DFT results

Compound	Symmetry	Functional	Remark	Result	observed
EuMn4Al8	I4/mmm	r²SCAN	the magnetic order is undecided	largest atomic magnetic moment 6.73 Bohr magnetons; net magnetization 0.26 T; absolute spin polarisation at the Fermi level 49 %; lowest energy among non-FM spin configurations, referenced to FM -37 meV per magnetic atom	-
LiNi2SbO6	R3, #146	r²SCAN	-	largest atomic magnetic moment 1.63 Bohr magnetons; net magnetization 0.00 T; lowest energy among non-FM spin configurations, referenced to FM -2 meV per magnetic atom	-
KNiBr3	Pnma, #62	r²SCAN+rVV10	-	largest atomic magnetic moment 1.46 Bohr magnetons; net magnetization 0.00 T; lowest energy among non-FM spin configurations, referenced to FM -172 meV per magnetic atom	-
LaCmO3	P3m1, #156	r²SCAN	-	largest atomic magnetic moment 6.32 Bohr magnetons; net magnetization 0.00 T; lowest energy among non-FM spin configurations, referenced to FM -12 meV per magnetic atom	-
Cs2CdFeO4	I-4, #82	r²SCAN+U	-	largest atomic magnetic moment 3.14 Bohr magnetons; net magnetization 0.00 T; lowest energy among non-FM spin configurations, referenced to FM -2 meV per magnetic atom	-
beta-Fe2O(PO4)	I41/amd, #141	r²SCANh	-	largest atomic magnetic moment 3.80 Bohr magnetons; net magnetization 0.00 T; lowest energy among non-FM spin configurations, referenced to FM -58 meV per magnetic atom	Fe2O(PO4) (Pnma): ordered moment 4.22 μB (for Fe, the larger of two iron sites, at 12.1 K)
Ni9Bi	P-3	r²SCAN	the magnetic order is undecided	largest atomic magnetic moment 0.82 Bohr magnetons; net magnetization 0.55 T; absolute spin polarisation at the Fermi level 67 %; lowest energy among non-FM spin configurations, referenced to FM 2 meV per magnetic atom	-
Ta2NiSe	P4/nmm, #129	r²SCAN+rVV10	-	largest atomic magnetic moment 0.28 Bohr magnetons; net magnetization 0.11 T; absolute spin polarisation at the Fermi level 33 %; lowest energy among non-FM spin configurations, referenced to FM 2 meV per magnetic atom	-
Li2Y2Co15	P1, #1	r²SCAN	-	largest atomic magnetic moment 1.90 Bohr magnetons; net magnetization 1.15 T; absolute spin polarisation at the Fermi level 52 %; lowest energy among non-FM spin configurations, referenced to FM 59 meV per magnetic atom	-
Na2FeSiS4	I-4, #82	r²SCAN	-	largest atomic magnetic moment 3.28 Bohr magnetons; net magnetization 0.00 T; lowest energy among non-FM spin configurations, referenced to FM -3 meV per magnetic atom	-
Ni2PdBr6	P-3m1, #164	r²SCAN+rVV10	-	largest atomic magnetic moment 1.54 Bohr magnetons; net magnetization 0.00 T; lowest energy among non-FM spin configurations, referenced to FM -9 meV per magnetic atom	-
Rb2CoF4	I4/mmm, #139	r²SCAN+U	-	largest atomic magnetic moment 2.63 Bohr magnetons; net magnetization 0.00 T; lowest energy among non-FM spin configurations, referenced to FM -31 meV per magnetic atom	-
CrNiAs	P-62m, #189	r²SCAN+rVV10	-	largest atomic magnetic moment 3.15 Bohr magnetons; net magnetization 0.92 T; absolute spin polarisation at the Fermi level 16 %; lowest energy among non-FM spin configurations, referenced to FM 77 meV per magnetic atom	ordered moment 1.25 μB (powder, for Cr, neutron diffraction), saturation moment per atom 0.3713 μB (powder, 4.2 K, SQUID magnetometry)
Cs2HgCrS4	I-4, #82	PBE	-	largest atomic magnetic moment 1.65 Bohr magnetons; net magnetization 0.09 T; lowest energy among non-FM spin configurations, referenced to FM 3 meV per magnetic atom	-
KMnO2	Cmc21	r²SCAN+U+rVV10	-	largest atomic magnetic moment 3.33 Bohr magnetons; net magnetization 0.00 T; lowest energy among non-FM spin configurations, referenced to FM -42 meV per magnetic atom	-
Eu2Zn2S3F2	I-4m2, #119	PBE	-	largest atomic magnetic moment 6.66 Bohr magnetons; net magnetization 0.94 T; absolute spin polarisation at the Fermi level 85 %; lowest energy among non-FM spin configurations, referenced to FM 0.0 meV per magnetic atom	-
MnFe2P	I-4, #82	r²SCAN	-	largest atomic magnetic moment 2.83 Bohr magnetons; net magnetization 1.93 T; absolute spin polarisation at the Fermi level 40 %; lowest energy among non-FM spin configurations, referenced to FM 37 meV per magnetic atom	-
Co2O(PO4)	C2/c, #15	r²SCAN+U	-	largest atomic magnetic moment 2.93 Bohr magnetons; net magnetization 0.00 T; lowest energy among non-FM spin configurations, referenced to FM -113 meV per magnetic atom	-
NaLa2IrO6	P21/c	r²SCAN	the magnetic order is undecided	largest atomic magnetic moment 0.85 Bohr magnetons; net magnetization 0.17 T; lowest energy among non-FM spin configurations, referenced to FM 1 meV per magnetic atom	-
CsCoO3	P63/mmc, #194	r²SCAN	-	largest atomic magnetic moment 1.14 Bohr magnetons; net magnetization 0.28 T; absolute spin polarisation at the Fermi level 100 %; lowest energy among non-FM spin configurations, referenced to FM 1 meV per magnetic atom	-
CoMnF4	P2/m, #10	r²SCAN+U	-	largest atomic magnetic moment 4.25 Bohr magnetons; net magnetization 0.79 T; lowest energy among non-FM spin configurations, referenced to FM -16 meV per magnetic atom	-
FeNiB	Fmmm, #69	r²SCAN	-	largest atomic magnetic moment 2.33 Bohr magnetons; net magnetization 1.10 T; absolute spin polarisation at the Fermi level 50 %; lowest energy among non-FM spin configurations, referenced to FM 56 meV per magnetic atom	-
K2Mn3V2O8(OH)2	C2/m, #12	r²SCAN+U	-	largest atomic magnetic moment 4.18 Bohr magnetons; net magnetization 0.00 T; lowest energy among non-FM spin configurations, referenced to FM -40 meV per magnetic atom	-
CuMoF6	P-1, #2	r²SCAN+U	-	largest atomic magnetic moment 1.05 Bohr magnetons; net magnetization 0.11 T	-
GdNiAs	P63/mmc	PBE	-	largest atomic magnetic moment 6.97 Bohr magnetons; net magnetization 1.46 T; absolute spin polarisation at the Fermi level 49 %; lowest energy among non-FM spin configurations, referenced to FM 7 meV per magnetic atom	-
K2Co3S4	Ibam	r²SCAN	-	largest atomic magnetic moment 2.16 Bohr magnetons; net magnetization 0.00 T; lowest energy among non-FM spin configurations, referenced to FM -140 meV per magnetic atom	-
FeRhPdSn	I-4m2, #119	r²SCAN	-	largest atomic magnetic moment 3.23 Bohr magnetons; net magnetization 0.67 T; absolute spin polarisation at the Fermi level 36 %; lowest energy among non-FM spin configurations, referenced to FM 17.1 meV per magnetic atom	-
LiCuVF7	C2, #5	r²SCAN+U	-	largest atomic magnetic moment 0.78 Bohr magnetons; net magnetization 0.00 T; lowest energy among non-FM spin configurations, referenced to FM -13 meV per magnetic atom	-
Li4Cr2TcO7	Cm, #8	r²SCAN+rVV10	-	largest atomic magnetic moment 2.33 Bohr magnetons; net magnetization 0.00 T; lowest energy among non-FM spin configurations, referenced to FM -148 meV per magnetic atom	-
MnPdF5	P-1	r²SCAN	-	largest atomic magnetic moment 3.31 Bohr magnetons; net magnetization 0.49 T; lowest energy among non-FM spin configurations, referenced to FM 4 meV per magnetic atom	-
RbUBe4As4	P4/mmm, #123	r²SCAN	-	largest atomic magnetic moment 2.68 Bohr magnetons; absolute spin polarisation at the Fermi level 84 %	-
CsFeMo2O8	P-3m1	r²SCAN+U	the magnetic order is undecided	largest atomic magnetic moment 3.97 Bohr magnetons; net magnetization 0.00 T; lowest energy among non-FM spin configurations, referenced to FM 0.0 meV per magnetic atom	-